Simulation summary

crystal, space group, case, lab value, functional, result
Zn2CdTe3, "P63mc, No. 186", -, -, GGA-PBE, atomic volume 32.0 Å3/atom
Ga2SeS, P-6m2, -0.8% uniaxial strain along [11-20], -, PBE+D3(BJ), atomic volume 23.0 Å3/atom
PdTi austenite, -, -, volume 16.08 Å³/atom (diffraction), PET-MAD-S 1.6 (machine-learned potential), atomic volume 15.7 Å3/atom
Cs3TiF7, P4/mbm, +2.4% biaxial strain in the (001) plane, unstrained Cs3TiF7 (P4/mbm): volume 20.60 Å³/atom (diffraction), GGA-PBE, atomic volume 22.3 Å3/atom
Hg2La, "P6/mmm, No. 191", -, volume 25.83 Å³/atom (diffraction), GGA-PBEsol, atomic volume 25.3 Å3/atom
HfSmSi, "I4/mmm, No. 139", pressure: 4 GPa, -, GGA-PBE, magnetic moment per atom 2.09 μ_B/atom
ZrHfSr3O7, "I4mm, No. 107", -, -, MACE-MPA-0 (machine-learned potential), enthalpy of formation -3.35 eV per atom
spinel MgGa2O4, Fd-3m, at 3 GPa, -, GGA-PBE, atomic volume 10.8 Å3/atom
ScCaRbN2, "P-4m2, No. 115", -, -, GGA-PBE, atomic volume 24.3 Å3/atom
MoCaPb2O6, "Fm-3m, No. 225", -, -, SevenNet-0 (machine-learned potential), lowest zone-centre optic mode frequency (negative when imaginary) -194.8 cm⁻¹
Bi2Pd, "Pnnm, No. 58", -, -, GGA-PBEsol, N(E) within ~0.4 eV of E_F 0.450 states/eV per atom
AlZrHf2, "Pmm2, No. 25", (010) plane strained biaxially by -0.8%, -, GGA-PBEsol, N(E) within ~0.2 eV of E_F 0.879 states/eV per atom; average electron speed at the Fermi level 2.626 10⁵ m/s; strain energy 1.611 meV atom⁻¹; average in-plane stress (tensile positive) -1.434 GPa